With BEEF-vdW, we obtain for a neutral Ir vacancy in Ru2IrSi3 [P4/mmm] (24-atom cell, from the pure elements) a formation energy of 0.60 eV.
As measured, Ga2O3 (C2/m) has an electron affinity of 4 eV (single crystal, (100) face, photoemission spectroscopy). With HISS, we obtain for the (100) surface of Ga2O3 [Pbcn] (7.4 Å film) an electron affinity of 2.93 eV.
With r²SCAN, we obtain for a (0001) surface slab of In3 Rh2 (about 11 Å thick) a density of states within about 0.2 eV of the Fermi level of 0.513 states/eV per atom.
With r²SCAN, we obtain for As1 Ga1 In1 Sb1 [Pmn2_1, no. 31] a lattice constant a of 4.310 Å, a lattice constant b of 8.718 Å and a lattice constant c of 6.073 Å.